Computed values

| Formula | Symmetry | System | Functional | Remark | Result | experiment |
|---|---|---|---|---|---|---|
| Ga5AlP4As2 | P3m1 | - | DFT (PBEsol) | - | hole conductivity effective mass (directional harmonic mean) 0.189 m_0 | - |
| Ag6InSn | P4/mmm | -4.5% biaxial strain in the (001) plane | DFT (LDA) | - | DOS within ~0.2 eV of EF 0.292 states/eV per atom | - |
| Sr2MoCrO6 | P4/mmm | - | DFT (PBE) | not the ground state | net magnetic moment μ 0.19 μB/atom | - |
| K2Au4CdS4 | Ibam | - | vdW-DF-cx | - | atomic volume 24.2 Å^3/atom | volume 24.60 Å³/atom (diffraction) |